## Ba2MgGe2O7 (P-421m), (101) surface
r2SCAN results
VBM depth below vacuum: 5.42 eV

## Cu2CdSiTeSe3 (Cm), (001) surface
r2SCAN results
surface formation energy: 0.29 J m-2

## Ag₈Cd₁₆AuAl₇O₃₂ (C2, No. 5)
r2SCAN results
magnetic moment: 0.00 μ_B/atom

## Th-Ni-In compound ThNi₂In (Pmma, No. 51), (001) surface plane
r2SCAN results
remark: on (001), with the saddle 0.05 eV below the gas
DFT-r2SCAN reaction barrier for H₂O dissociation starting from the free molecule and clean surface: 0.00 eV

## rhenium germanide ReGe₂ (C2/m, No. 12), (101̄) surface plane
r2SCAN results
WF: 4.76 eV

## lithium manganese tungsten oxide Li₄MnW₃O₁₂ (P2, No. 3)
r2SCAN+U results
V/N: 11.0 Å^3/atom

## indium tin oxide In₄Sn₃O₁₂ (P1̄, No. 2)
HSE06 results
computed min. direct gap: 2.87 eV
experiment: In4Sn3O12 (alloy, R-3): optical gap = 3.8 eV (film, UV absorption edge)

## dysprosium chromium oxide Dy₃CrO₆ (R3̄, No. 148)
r2SCAN results
remark: 4f moments left out; the magnetic order is undecided
magnetic moment: 0.00 μ_B/atom

## Sc₄SbS₂ (Cmcm, No. 63)
r2SCAN results
bulk modulus B: 91 GPa

## Hf3SiC (Cmcm), dilute Al solute
r2SCAN results
enthalpy of solution of Al: -0.20 eV
solution energy of Al referenced to its chemical potential at saturation: 0.31 eV
ΔV_rel(Al): 3.6 Å3

## scandium hafnium nitride ScHf₃N₄ (Pm3̄m, No. 221), (100) surface plane
the study of adsorption in HSE06+D4 (starting from r2SCAN's structures) results
remark: on one of two sides that nearly tie
H adsorption energy (HSE06+D4): -0.78 eV

## Hf5N4 (R-3m)
r2SCAN results
crystal elongation from the Wulff construction: 1.04
ECS flatness: 1
dominant facet family's share of the equilibrium crystal shape (ECS) area: 59 %
Wulff-averaged surface energy: 1.709 J m-2
formation energy ΔEf for a 5 nm crystallite: -1.519 eV/atom
sphericity of the equilibrium crystal shape: 0.85

## Zr₅Si₃N(112̄2) surface (P6₃/mcm, No. 193)
the study of adsorption in BEEF-vdW (on RPBE's structures) results
BEEF-vdW ensemble spread of the O* binding energy: 0.38 eV

## hafnium titanium carbide HfTi₂C₃ (P3̄m1, No. 164), (101̄2) surface plane
the study of adsorption in HSE06 (starting from r2SCAN's structures) results
DFT-HSE06 adsorption energy of atomic hydrogen: -0.81 eV

## Ag₂PdP₂O₇ (C2/c, No. 15)
r2SCAN+rVV10 results
magnetic moment: 0.00 μ_B/atom

## Cu3ZnMn2Ge2Se8 (P-4), (001) surface, slab: large
r2SCAN results
r²SCAN adsorption energy of O: 0.79 eV
energy of adsorption of OOH (r²SCAN meta-GGA): 3.74 eV
r²SCAN adsorption energy difference ΔE_O − ΔE_OOH: -2.95 eV

## Sr2Pd3In (R-3m)
r2SCAN results
volumetric mass density: 7.69 g/cm^3
decomposition energy ΔEd (compound minus competing phases): 20 meV per atom
energy of cohesion: 3.73 eV/atom
DOS at EF: 0.43 per eV per atom

## sodium zirconium sulfide NaZr₂S₄ (R3̄m, No. 166), neutral V_{S}
r2SCAN results
ΔM_tot per vacancy: 0.00 μB

## anti-K2NiF4-type Ca₄Bi₂O
DD-r2SCANH with spin-orbit coupling results
DD-r²SCANH direct–fundamental gap difference Eg,dir − Eg: 0.33 eV

## hR24-WB3 (R-3m), dilute Cd solute
r2SCAN results
W-site substitutional solution enthalpy of Cd: 5.16 eV
ΔH_sol(Cd on W site) at saturation: 5.16 eV
ΔV per Cd-for-W substitution: 7.3 Å3

## Ag₆SiO₄(SO₄) (I4₁/amd, No. 141), Brᵢ
the study of a defect (r2SCAN, against HSE06's band edges, with one trapped carrier's self-interaction removed) results
E_form (mid-gap Fermi level, growth conditions favoring the defect): 2.52 eV
formation energy of the interstitial with the Fermi level at midgap, referenced to the pure element: 1.44 eV

## potassium gallium vanadium oxide K₃GaV₂O₈ (P3̄m1, No. 164)
r2SCAN+rVV10 results
bulk modulus B: 67 GPa

## Tl₂CdSiTe₄ (I4̄2m, No. 121)
r2SCAN+rVV10 results
bulk modulus B: 28 GPa

## Cu-Ag compound Cu₇Ag (Pmmm, No. 47)
RPBE results
remark: relaxed again to a volume 8% larger than its try's
RPBE-calculated hydrogen adsorption energy ΔE_H*: -0.06 eV

## ordered Mg₀.₈Cd₀.₂Se (Cmc2₁, No. 36)
HSE06 results
computed min. direct gap: 3.20 eV
computed SOC-corrected band gap: 3.07 eV

## SrMo2O4 (I41/amd)
r2SCAN+U results
computed min. direct gap: 2.88 eV

## ZrNBr (R3̄m, No. 166), scheme: MBD-FI, parts: layers
HSE06 without dispersion (on r2SCAN+D4's structures) results
HSE06 exfoliation energy without dispersion correction: -1.6 meV/Å²

## BaSrZrSnO₆ (F4̄3m, No. 216)
HSE06 results
computed bandgap energy: 6.11 eV

## Mg-Hf-In compound Mg₂HfIn₃ (Cmmm, No. 65)
r2SCAN results
volumetric mass density: 7.36 g/cm^3
decomposition energy ΔEd (compound minus competing phases): 8 meV per atom
energy of cohesion: 3.02 eV/atom
DOS at EF: 0.31 per eV per atom

## Dy-Cu-In compound DyCuIn (F4̄3m, No. 216), (110) surface plane, slab: large
the study of adsorption in BEEF-vdW (on RPBE's structures) results
BEEF-vdW ensemble spread of the Cl* binding energy: 0.18 eV
BEEF-vdW ensemble standard deviation of the OH adsorption energy: 0.27 eV
standard deviation of E_ads(Cl) − E_ads(OH) over the BEEF-vdW ensemble: 0.13 eV

## Cd₂GeSiP₄ (I4̄, No. 82)
r2SCAN results
volumetric mass density: 4.28 g/cm^3
decomposition energy ΔEd (compound minus competing phases): -1 meV per atom
energy of cohesion: 3.26 eV/atom

## CdMn₁₅O₄F₂₄ (Cm, No. 8)
r2SCAN+U results
maximum local magnetic moment: 4.19 μB
μ0M: 0.00 T
FM stabilisation energy against the most favourable competing order: -23 meV per magnetic atom